Simulation summary

We ran MACE-MPA-0 (machine-learned potential) on AuAlTi2O6 (#25) (at 15 GPa) and found that its V/N is 10.7 Å^3/atom.
We ran PBE on AuCrTe2 (#164) (+1% isotropic strain within the (11-20) plane) and found that its V/N is 24.0 Å^3/atom.
When HfNbO4 (P-4m2) is calculated with PBEsol, the V/N is 10.5 Å^3/atom.
When Au (Fm-3m) is calculated with PBEsol, the V/N is 17.0 Å^3/atom. When Au (Fm-3m) is measured, the volume is 16.96 Å³/atom (diffraction).
When ZnSn5O6 (Cm) is calculated with PBE, the V/N is 18.9 Å^3/atom.
We ran PBEsol on ScRuFe2O6 (#146) and found that its V/N is 10.4 Å^3/atom.
When ordered Sn0.0625Ge0.1875Si0.75 (#160) (+0.75% isotropic strain within the (0001) plane) is calculated with r2SCAN, the V/N is 21.6 Å^3/atom.
When MoSi2-type AlAu2 is calculated with PBE, the V/N is 16.9 Å^3/atom.
When Al3PAs2 (#156) is calculated with PBE, the V/N is 22.7 Å^3/atom.
We ran PBE on rhombohedral KNbO3 (#160) (-0.8% isotropic strain within the (0001) plane) and found that its V/N is 13.2 Å^3/atom. In the lab, unstrained KNbO3 (P4mm) shows a volume of 12.98 Å³/atom (diffraction).
When NiRu (#166) is calculated with PBEsol, the V/N is 12.0 Å^3/atom.
When IrPt2NiSi2 (#166) (at 4 GPa) is calculated with PET-MAD-S 1.6 (machine-learned potential), the V/N is 14.5 Å^3/atom.
We ran PET-OMat-S (machine-learned potential) on Tl2NiZrTe4 (I-42m) and found that its V/N is 31.6 Å^3/atom.
We ran r2SCAN on monoclinic HfO2 (P21/c) and found that its V/N is 11.5 Å^3/atom. In the lab, HfO2 (P21/c) shows a volume of 11.53 Å³/atom (diffraction).
We ran PBE+D3(BJ) on NbWS2Se2 (#187) (ε_[11-20] = -1.5%, uniaxial) and found that its V/N is 19.0 Å^3/atom.
We ran MEAM (force field) on Co3Pd (#44) (ε_[100] = -1%, uniaxial) and found that its V/N is 12.3 Å^3/atom.
We ran r2SCAN on Fe3Co2Ni7 (#115) and found that its V/N is 10.9 Å^3/atom.
We ran SevenNet-0 (machine-learned potential) on cristobalite-type GeO2 (#92) and found that its V/N is 15.8 Å^3/atom. In experiments on GeO2 (P42/mnm), the volume is 9.26 Å³/atom (diffraction).
We ran LDA on Ge6SSe2Te3 (#12) and found that its V/N is 22.7 Å^3/atom.
When Ru2NiAl3 (#47) (ε_[100] = +0.75%, uniaxial) is calculated with PBE, the V/N is 13.1 Å^3/atom.
We ran r²SCAN+D3(BJ) on WSe3 (P-421m) and found that its V/N is 35.5 Å^3/atom.
When Ta2W3N5 (#187) (+0.8% isotropic strain within the (0001) plane) is calculated with PBE, the V/N is 10.7 Å^3/atom.
When TaVCSi (#160) is calculated with PBE, the V/N is 13.0 Å^3/atom.
We ran PBE on chalcopyrite CuAlS2 (ε_[100] = +3%, uniaxial) and found that its V/N is 19.0 Å^3/atom. Experiment gives unstrained CuAlS2 (I-42d) a volume of 18.38 Å³/atom (diffraction).